Calculated properties

Crystal & Space group & Method & Result & experiment \\
\hline
cubic CsCdBr₃ & - & HSEsol & theoretical energy gap 1.81 eV & CsCdBr3 (P63/mmc): optical gap 4.1 eV (experimental value quoted from earlier work) \\
Ba₂ReO₄ & No. 139 & r2SCAN+rVV10 & maximum magnetic moment on an individual atom 1.19 μB; magnetisation μ0M 0.00 T; energetic preference for ferromagnetism over the lowest-lying alternative ordering -434 meV per magnetic atom & - \\
MnFe3O8 & C2/m & DFT (r2SCAN) & formation enthalpy -1.49 eV atom⁻¹ & - \\
TiNi₆Sb & No. 123 & DFT (r2SCAN) & ρ_calc 9.04 g cm⁻³; energy above the convex hull of competing phases 24 meV atom⁻¹; cohesive energy 4.67 eV atom⁻¹; density of states at the Fermi energy 0.45 per eV per atom & - \\